Simulation summary

According to r2SCAN+rVV10, manganese monoboride (MnB) (#63) has a magnetization M of 1.03 Bohr magnetons per atom. In the lab, it shows a saturation moment per atom of 0.77 μB (10 K, vibrating-sample magnetometry).
At the vdW-DF-C09 level, Nb6AlSi2C3 (#63) (remark: doubtful: the average over energy may be far from the value at the Fermi level itself, and can even change the other way) shows a DOS within ~0.4 eV of EF of 0.404 states/eV per atom.
According to r2SCAN+D3(BJ)-ATM, the (010) surface of TiSi3C4 (Cm) (6.3 Å film) has a valence band maximum below the vacuum level of 5.07 eV.
At the DFT (r2SCAN) level, a substitutional arsenic impurity at the germanium site (next to 4 Sn) in Sn5Ge7 (#143) (1 out of 21) shows a substitution energy of 0.00 eV.
At the hybrid DFT (HSE06) level, a substitutional lead impurity at the tin site in TaNbSn4 (#140) (1 out of 16) shows a substitution energy of 0.50 eV.
At the PET-MAD-S 1.6 (machine-learned potential) level, a neutral lanthanum antisite on the gold site (next to 3 Au) in La2Au3Cu (#25) (24-atom supercell, referenced to the pure elements) shows an E_form of 1.71 eV.
At the DFT (r2SCAN) level, the Sr2In3Bi2 (100) surface (#12) (11.2-Å-thick slab) shows a DOS within ~0.2 eV of EF of 0.476 states/eV per atom.
At the r2SCAN+SOC level, the SrCa2Au (110) surface (#99) (8.0-Å-thick slab) shows a DOS within ~0.2 eV of EF of 0.851 states/eV per atom.